SrHAsO4·H2O (Pbca): theory against experiment

Volume: calculated: r²SCAN 11.2 Å³/atom | measured: 11.31 Å³/atom (diffraction)